Within r²SCAN, Sn2NbTe2S2Se2 (Cm, No. 8) is found to have a DOS near EF (about ±0.4 eV) of 0.294 states/eV per atom.
Within HSE12s, the (110) face of SnHfS3Se (Imm2, No. 44) (5.2 Å film) is found to have a calculated direct band gap of 2.026 eV.
Sr-site Ba (Ba_Sr) in Pd2PtSrAs (C2/m, No. 12) (1 in 6) was studied in OFR2 (remark: doubtful: it includes the strain energy of another functional's geometry), where its substitution energy equals 0.17 eV.
A neutral missing P atom (V_P) (site 2 of 2) in Al6GaP3As4 (P-1, No. 2) (28-atom cell, from the pure elements) was studied in OFR2 (remark: doubtful: it includes the strain energy of another functional's geometry), where its formation energy E_f equals 0.87 eV.
Rb2K2CdP2 (R-3m) was studied in r²SCAN, where its cell volume per atom equals 38.3 Å³ per atom.
A neutral Cu-on-Y antisite (14-fold site) in Y6CuBi2 (P31m) (27-atom cell) was studied in r²SCAN, where its spin polarization around the Fermi energy equals 2.50 % and its largest atomic spin magnetic moment equals 0.580 Bohr magnetons.
Within r²SCAN, Ir2Nb2Ca (I4/mmm, No. 139) is found to have a DOS near EF (about ±0.4 eV) of 0.488 states/eV per atom, a Voigt–Reuss–Hill shear modulus of 54.96 GPa, a Young's modulus E in the Hill approximation of 147.7 GPa, a Poisson's ratio (Voigt–Reuss–Hill average) of 0.344, a longitudinal wave velocity of the polycrystalline aggregate of 4.841 km s⁻¹ and a vt (polycrystal) of 2.363 km s⁻¹.
The (11-20) face of MnLiKCl6 (P312, No. 149) (9.3 Å film) was studied in PBEsol, where its surface formation energy equals 0.29 J m-2.
Al substituting for Si in TiNi2Si2 (I4/mmm) (25% Al) was studied in TPSS, where its DOS near EF (about ±0.4 eV) equals 0.727 states/eV per atom.
Co7Rh6Ir (P3m1, No. 156) was studied in PBEsol, where its lattice parameter a equals 2.619 Å and its unit-cell edge length c equals 28.87 Å.
Ge substituting for V in Zn3V2O8 (Cmce) (1 in 4) was studied in HSE06 (remark: doubtful: it includes the strain energy of another functional's geometry), where its substitution energy equals 5.54 eV.
Within EAM (force field), Ni2Co (P-3m1, No. 164) is found to have a B0 of 179 GPa.
Within r²SCAN, the (10-11) face of AgPd4 (R-3m, No. 166) (4.8 Å film) is found to have a mean NN distance of 2.640 Å, a height difference between the highest and lowest nuclei in the film of 4.344 Å and a minimum atomic pair distance r_min of 2.599 Å.
MgRb2I4 (I4/mmm, No. 139) was studied in HSE06, where its calculated bandgap equals 3.55 eV.
The (100) face of CoBa2B2O6 (C2/m, No. 12) (12.5 Å film) was studied in HSE06 (remark: not the ground state), where its magnetic moment per atom equals 0.27 μB per atom.
Within r²SCAN, a neutral Cu interstitial in GeSe (Cm) (30-atom cell) is found to have a maximum displacement of a host atom from its unrelaxed position of 0.125 Å.
The (001) face of SnPb4Te5 (I4/mmm, No. 139) (16.0 Å film) was studied in HSE06, where its mean NN distance equals 3.133 Å, its height difference between the highest and lowest nuclei in the film equals 12.95 Å and its minimum atomic pair distance r_min equals 3.079 Å.
Within PBEsol, the (010) surface of Ca2MnO4 (Pbam) (9.2 Å film) is found to have a largest atomic spin magnetic moment of 2.543 Bohr magnetons.
Within LAK, Ta-site Re (Re_Ta) (14-fold site) in Ta2Se (P4/nmm, No. 129) (1 in 16) is found to have a DOS near EF (about ±0.4 eV) of 0.568 states/eV per atom.
Within HSEsol, the (001) surface of Pd2Au2AgCu2 (C2/m) (17.7 Å film) is found to have a WF of 4.80 eV.
Cl substituting for S (next to 3 Mg and 1 Zn) in MgZn2S3 (P63mc) (16.7% Cl) was studied in DSH (remark: doubtful: the cells may be in different spin or electronic states, so their differences needn't come from the stated change), where its calculated largest Eg near the Fermi energy equals 1.664 eV.
Within HSE06, Ir2ZnGa (P4/mmm) is found to have a DOS near EF (about ±0.4 eV) of 0.197 states/eV per atom.
Within PBEsol, the (101) face of La4Ca3 (I4/mmm, No. 139) (11.1 Å film) is found to have a WF of 2.90 eV.
Within HSE12, a sheet of Ti2TeSe6 (C2/m) (2 layers) is found to have a calculated bandgap of 0.87 eV.
The (101) face of RhIrTi4 (P4/mmm, No. 123) (8.7 Å film) was studied in LDA (remark: doubtful: it includes the strain energy of another functional's geometry), where its surface formation energy equals 2.70 J m-2.
Within PBEsol, Mg4HgCdS4Se2 (Pm, No. 6) is found to have a cell volume per atom of 24.5 Å³ per atom.
Within PBEsol, holmium vanadate (I4_1/a, No. 88) is found to have a lattice parameter a of 5.002 Å, a unit-cell edge length c of 11.08 Å, a mass per unit volume of 6.705 g/cm^3, a mean NN distance of 1.826 Å and a minimum atomic pair distance r_min of 1.724 Å. When it is measured, a = 5.021, c = 11.209 Å (powder, X-ray diffraction).
A thin (100)-oriented layer of silver aluminum oxide (about 11 Å thick, with Au for the outermost Ag) was studied in HSE12+SOC, where its valence band maximum below the vacuum level equals 6.92 eV.
Within PBEsol, the (001) face of barium triselenide (Cmcm, No. 63) (14.6 Å film) is found to have a CBM depth below vacuum of 3.93 eV.
The (001) face of HgTl2SiTe4 (I-42m, No. 121) (7.0 Å film) was studied in PBEsol, where its surface formation energy equals 0.55 J m-2.
The (100) surface of RbBa2TaO5 (Immm) (8.1 Å film) was studied in TASK, where its valence band maximum below the vacuum level equals 3.21 eV.
Bi substituting for Te in CaYCuSTe2 (Cmcm) (1 in 12) was studied in DD-RSH-CAM, where its largest atomic spin magnetic moment equals 0.214 Bohr magnetons.